{"formula": "Sr3V2Se7", "sg": "I4/mmm", "case": "at 1.5 GPa", "xc": "DFT (PBEsol)", "unit cell dimension a [Å]": 4.686, "c [Å]": 26.07, "theoretical density [g/cm3]": 5.322, "mean NN distance [Å]": 2.605, "distance from vanadium to the closest atom in its first coordination shell [Å]": 2.369, "maximum distance from V to its first-shell neighbors [Å]": 2.446}
{"formula": "SnBr2I2", "sg": "C2/c", "case": "at 1.5 GPa", "xc": "r2SCAN+D3(BJ)", "unit cell dimension a [Å]": 12.91, "b-axis length [Å]": 5.697, "c [Å]": 10.97, "theoretical density [g/cm3]": 4.884, "mean NN distance [Å]": 2.546, "distance from tin to the closest atom in its first coordination shell [Å]": 2.471, "expt.": "SnBr2I2 (phase not stated) at ambient pressure: density = 3.631 g/cm³ (288 K)"}
{"formula": "NbCo4Al3", "sg": "I4/mmm", "case": "biaxial ε_∥ = +2%, (001) plane", "xc": "r2SCAN meta-GGA", "unit cell dimension a [Å]": 4.184, "c [Å]": 11.43, "theoretical density [g/cm3]": 6.800, "mean NN distance [Å]": 2.513, "distance from niobium to the closest atom in its first coordination shell [Å]": 2.547, "maximum distance from Nb to its first-shell neighbors [Å]": 2.547}
{"formula": "KLiCrO4", "sg": "I-4", "xc": "HSE06 hybrid DFT", "unit cell dimension a [Å]": 5.558, "c [Å]": 8.014, "theoretical density [g/cm3]": 2.174, "mean NN distance [Å]": 1.841}
{"formula": "Y2GaAl4Si", "sg": "Amm2", "case": "biaxial ε_∥ = -1.5%, (001) plane", "xc": "r2SCAN meta-GGA", "unit cell dimension a [Å]": 4.485, "b-axis length [Å]": 6.017, "c [Å]": 11.15, "theoretical density [g/cm3]": 4.233, "mean NN distance [Å]": 2.742, "distance from aluminum to the closest atom in its first coordination shell [Å]": 2.603}
{"formula": "Cs5AuO2Te", "sg": "P4/mmm", "xc": "HSE06 hybrid DFT", "unit cell dimension a [Å]": 6.001, "c [Å]": 9.850, "theoretical density [g/cm3]": 4.780, "mean NN distance [Å]": 2.776, "distance from tellurium to the closest atom in its first coordination shell [Å]": 3.989, "maximum distance from Te to its first-shell neighbors [Å]": 4.243}
{"formula": "Si2CSn", "sg": "Pmm2", "xc": "r2SCAN meta-GGA", "remark": "doubtful", "unit cell dimension a [Å]": 3.982, "c [Å]": 7.617, "distance from carbon to the closest atom in its first coordination shell [Å]": 1.924}
{"formula": "VBr2I", "sg": "Ama2", "case": "spins parallel", "xc": "rev-vdW-DF2", "unit cell dimension a [Å]": 6.223, "b-axis length [Å]": 6.510, "c [Å]": 11.77, "theoretical density [g/cm3]": 4.704, "mean NN distance [Å]": 2.579}
{"formula": "Nb6FeBi2", "sg": "P-62m", "case": "biaxial ε_∥ = -3%, (11-20) plane", "xc": "r2SCAN meta-GGA", "unit cell dimension a [Å]": 7.431, "c [Å]": 3.370, "theoretical density [g/cm3]": 10.29, "mean NN distance [Å]": 2.681, "maximum distance from Nb to its first-shell neighbors [Å]": 3.682, "strain perpendicular to the (11-20) plane [%]": 3.864}
{"formula": "VWGe4", "sg": "C2/m", "case": "biaxial ε_∥ = -0.8%, (100) plane", "xc": "r2SCAN meta-GGA", "unit cell dimension a [Å]": 8.834, "b-axis length [Å]": 3.269, "c [Å]": 6.522, "theoretical density [g/cm3]": 9.967, "mean NN distance [Å]": 2.648, "distance from vanadium to the closest atom in its first coordination shell [Å]": 2.639}
{"formula": "V4AlB5", "sg": "Amm2", "case": "at 1.5 GPa", "xc": "r2SCAN meta-GGA", "unit cell dimension a [Å]": 2.950, "b-axis length [Å]": 3.011, "c [Å]": 21.25, "theoretical density [g/cm3]": 5.013, "mean NN distance [Å]": 2.027, "distance from vanadium to the closest atom in its first coordination shell [Å]": 2.161}
{"formula": "La5Y3Sb8", "sg": "R-3m", "case": "biaxial ε_∥ = +1.5%, (0001) plane", "xc": "r2SCAN meta-GGA", "unit cell dimension a [Å]": 9.237, "c [Å]": 21.96, "theoretical density [g/cm3]": 5.942, "mean NN distance [Å]": 3.207, "distance from lanthanum to the closest atom in its first coordination shell [Å]": 3.233, "maximum distance from La to its first-shell neighbors [Å]": 3.290}
{"formula": "urea (CH4N2O)", "xc": "HSE06+D3", "remark": "doubtful: two programs disagree under rVV10", "unit cell dimension a [Å]": 5.517, "expt.": "a = 5.596, c = 4.716 Å (81 K, diffraction)"}
{"formula": "CsSrCaO6I", "sg": "R3", "xc": "HSE06 hybrid DFT", "unit cell dimension a [Å]": 5.935, "c [Å]": 16.82, "theoretical density [g/cm3]": 4.694, "mean NN distance [Å]": 2.066}
{"formula": "CuAuLi8", "sg": "I4_1/a", "case": "biaxial ε_∥ = +0.5%, (001) plane", "xc": "r2SCAN meta-GGA", "unit cell dimension a [Å]": 8.845, "c [Å]": 8.199, "theoretical density [g/cm3]": 3.273, "mean NN distance [Å]": 2.729, "distance from gold to the closest atom in its first coordination shell [Å]": 2.780, "maximum distance from Au to its first-shell neighbors [Å]": 2.809}
{"formula": "FeBi3O7", "sg": "C222_1", "xc": "DFT (PBEsol)", "remark": "not the ground state", "unit cell dimension a [Å]": 7.665, "b-axis length [Å]": 10.48, "c [Å]": 7.373, "theoretical density [g/cm3]": 8.911, "mean NN distance [Å]": 2.063}
{"formula": "AgNi2IO6", "sg": "R3", "xc": "HSE06 hybrid DFT", "remark": "not the ground state", "unit cell dimension a [Å]": 5.260, "c [Å]": 14.54, "theoretical density [g/cm3]": 6.407, "mean NN distance [Å]": 1.956, "distance from nickel to the closest atom in its first coordination shell [Å]": 2.012, "maximum distance from Ni to its first-shell neighbors [Å]": 2.223}
{"formula": "CrGa", "sg": "Pm-3m", "case": "+0.8% [111] uniaxial strain", "xc": "DFT (PBEsol)", "unit cell dimension a [Å]": 3.021, "theoretical density [g/cm3]": 7.333, "mean NN distance [Å]": 2.610, "distance from chromium to the closest atom in its first coordination shell [Å]": 2.610, "maximum distance from Cr to its first-shell neighbors [Å]": 2.633, "average transverse strain [%]": -0.192}
{"formula": "post-aragonite calcium carbonate", "sg": "Pmmn", "case": "at 8 GPa", "xc": "r2SCAN meta-GGA", "unit cell dimension a [Å]": 4.893, "b-axis length [Å]": 4.663, "c [Å]": 4.237, "theoretical density [g/cm3]": 3.438, "mean NN distance [Å]": 1.507, "distance from carbon to the closest atom in its first coordination shell [Å]": 1.278, "expt.": "CaCO3 (calcite, R-3c) at ambient pressure: density = 2.71 g/cm³ (298 K)"}
{"formula": "LuAu3As2", "sg": "C2/m", "case": "at 10 GPa", "xc": "DFT (PBEsol)", "unit cell dimension a [Å]": 15.13, "b-axis length [Å]": 4.220, "c [Å]": 7.023, "theoretical density [g/cm3]": 14.13, "mean NN distance [Å]": 2.556, "distance from lutetium to the closest atom in its first coordination shell [Å]": 2.774}
{"formula": "ordered Mg0.5Zn0.5LaIn", "sg": "C2/m", "xc": "r2SCAN meta-GGA", "unit cell dimension a [Å]": 6.402, "b-axis length [Å]": 16.23, "c [Å]": 4.412, "theoretical density [g/cm3]": 5.971, "mean NN distance [Å]": 3.050}
{"formula": "C10H6F6N2O2", "sg": "P-1", "xc": "rVV10", "unit cell dimension a [Å]": 5.092, "b-axis length [Å]": 5.219, "c [Å]": 9.696, "theoretical density [g/cm3]": 1.941, "mean NN distance [Å]": 1.209, "expt.": "a = 5.09, b = 5.416, c = 10.141 Å (single crystal, 294 K, single-crystal diffraction, on the paper's own axes)"}
{"formula": "ordered HgSe0.75Te0.25", "sg": "R3m", "case": "biaxial ε_∥ = +2%, (0001) plane", "xc": "r2SCAN meta-GGA", "unit cell dimension a [Å]": 4.538, "c [Å]": 42.84, "theoretical density [g/cm3]": 7.608, "mean NN distance [Å]": 2.710, "distance from mercury to the closest atom in its first coordination shell [Å]": 2.676, "maximum distance from Hg to its first-shell neighbors [Å]": 2.849}
{"formula": "Mn2N", "sg": "Pnnm", "case": "+2% biaxial strain in the (001) plane", "xc": "r2SCAN meta-GGA", "unit cell dimension a [Å]": 4.468, "b-axis length [Å]": 5.022, "c [Å]": 2.763, "theoretical density [g/cm3]": 6.636, "mean NN distance [Å]": 1.960, "distance from nitrogen to the closest atom in its first coordination shell [Å]": 1.960, "expt.": "unstrained Mn2N (phase not stated): density = 6.51 g/cm³ (X-ray)"}
{"formula": "inverse spinel magnesium orthotitanate", "sg": "Imma", "case": "biaxial ε_∥ = +3%, (001) plane", "xc": "DFT (PBEsol)", "unit cell dimension a [Å]": 6.106, "b-axis length [Å]": 6.139, "c [Å]": 8.167, "theoretical density [g/cm3]": 3.481, "mean NN distance [Å]": 1.979, "distance from titanium to the closest atom in its first coordination shell [Å]": 1.915, "expt.": "unstrained Mg2TiO4 (Fd-3m): density = 3.52 g/cm³ (293 K)"}
{"formula": "In5GaAlN7", "sg": "R3m", "xc": "r2SCAN meta-GGA", "unit cell dimension a [Å]": 3.191, "c [Å]": 55.10, "theoretical density [g/cm3]": 7.883, "mean NN distance [Å]": 2.239, "distance from indium to the closest atom in its first coordination shell [Å]": 2.295, "maximum distance from In to its first-shell neighbors [Å]": 2.325}
{"formula": "Sc4Pt3Zn", "sg": "P4/mmm", "xc": "r2SCAN meta-GGA", "unit cell dimension a [Å]": 3.335, "c [Å]": 12.87, "theoretical density [g/cm3]": 9.634, "mean NN distance [Å]": 2.845, "distance from scandium to the closest atom in its first coordination shell [Å]": 2.836, "maximum distance from Sc to its first-shell neighbors [Å]": 3.335}
{"formula": "Sr2RhFeSi2", "sg": "P-4m2", "xc": "DFT (PBEsol)", "unit cell dimension a [Å]": 4.062, "c [Å]": 8.360, "theoretical density [g/cm3]": 4.698, "mean NN distance [Å]": 2.614}
{"formula": "Heusler ZrCo2Sn", "sg": "Fm-3m", "xc": "DFT (PBEsol)", "unit cell dimension a [Å]": 6.202, "theoretical density [g/cm3]": 9.127, "mean NN distance [Å]": 2.686, "expt.": "a = 6.249 Å (L2_1), density = 8.99 g/cm³ (AlCu2Mn type, X-ray density)"}
{"formula": "CsRbAgSb", "sg": "P21/m", "xc": "HSE06 hybrid DFT", "unit cell dimension a [Å]": 6.844, "b-axis length [Å]": 6.702, "c [Å]": 7.433, "theoretical density [g/cm3]": 4.548, "mean NN distance [Å]": 3.262, "∠(a, c) of the conventional cell [degrees]": 106.3}
{"formula": "VCoGe", "sg": "Pnma", "case": "biaxial ε_∥ = +1%, (100) plane", "xc": "r2SCAN meta-GGA", "unit cell dimension a [Å]": 5.966, "b-axis length [Å]": 3.668, "c [Å]": 6.970, "theoretical density [g/cm3]": 7.947, "mean NN distance [Å]": 2.387, "distance from germanium to the closest atom in its first coordination shell [Å]": 2.310}
{"formula": "CBr4N2S3", "sg": "Pna2_1", "case": "at 1 GPa", "xc": "r2SCAN+D3(BJ)", "unit cell dimension a [Å]": 7.428, "b-axis length [Å]": 12.26, "c [Å]": 9.761, "theoretical density [g/cm3]": 3.405, "mean NN distance [Å]": 1.889, "distance from bromine to the closest atom in its first coordination shell [Å]": 2.216}